Computed values

| Formula | Symmetry | Case | Theory | Remark | Result | experiment |
|---|---|---|---|---|---|---|
| VCl₃ | R3̄, rhombohedral | - | BLYP | it relaxed far from the starting structure | calculated band-gap energy 0.0 eV | VCl3 (R-3): band gap = 2.08 eV (film, 1 layer, 4.3 K, scanning tunnelling spectroscopy) |
| zircon-type YVO₄ | - | - | PBE+D3 | the highest polar mode's | transverse optical phonon frequency at the Γ point 804 cm⁻¹ | - |
| Cr2(SO4)3 | R-3 | - | LDA | - | V/N 12 A^3/atom | volume = 12.30 Å³/atom (diffraction) |
| gamma-tungsten oxide (W₁₈O₄₉) | - | - | HSE06+D3 | - | E_f -2.0 eV/atom | formation enthalpy = -13800 kJ/mol (monoclinic) |
| VMoO5 | P4/n | - | HSE06 | - | calculated minimum direct band gap 3.31 eV | band gap = 1.6 eV (photoacoustic spectroscopy) |
| scheelite CaWO₄ | - | - | r²SCAN | the highest of several in any direction | zone-center LO phonon frequency 912 cm⁻¹ | - |
| B1 NaF | - | geometry optimized with r2SCAN | QSGW with the vertex | - | calculated band-gap energy 13.1 eV | band gap = 11.6 eV (NaCl structure) |
| CsLu₇Se₁₁ | Cmce, orthorhombic | - | LAK | - | V/N 29 A^3/atom | volume = 28.19 Å³/atom (293 K, diffraction) |
| Zn₂In₂S₅ | R3m, rhombohedral | - | optB88-vdW | - | unit-cell edge length a 3.906 Å; c 46.083 Å | a = 3.85, c = 46.27 Å (IIIa, 300 K) |
| CrAs | Pnma | - | AM05 | - | effective isotropic shear modulus μ 98.5 GPa; aggregate Young's modulus 233 GPa; Poisson's ratio (polycrystalline average) 0.184; C11 251 GPa; C12 93.2 GPa; C13 77.0 GPa | - |
| bcc Ba | - | - | r²SCAN+D3 | - | C33 13.2 GPa; C44 9.3 GPa; C66 9.3 GPa | C44 = 9.5 GPa (single crystal) |
| L21 Co₂TiSn | - | - | r²SCAN0 | - | net magnetization 0.5 μ_B/atom | saturation moment per atom = 0.4875 μB (L2_1 full Heusler) |
| CoSb3 | Im-3 | - | MS2 | without LO-TO splitting | maximum zone-center phonon frequency (no LO-TO splitting) 283 cm⁻¹ | highest zone-centre phonon = 275 cm⁻¹ (infrared reflectivity) |
| MnSO4 | Cmcm | - | revPBE+D3 | D3 may have made this false | spin magnetic moment μS on the manganese atom 4.15 Bohr magnetons | ordered moment = 4.8 μB (orthorhombic, for Mn, 4.2 K) |
| C15 GdAl₂ | - | - | vdW-DF-cx | - | unit-cell edge length a 7.858 Å | a = 7.9 Å (Cu2Mg type) |
| GdPt | Pnma, orthorhombic | - | GGA-PBE | - | E_f -1.2 eV/atom | formation enthalpy = -218.6 kJ/mol, or -1.133 eV/atom (powder, direct synthesis calorimetry) |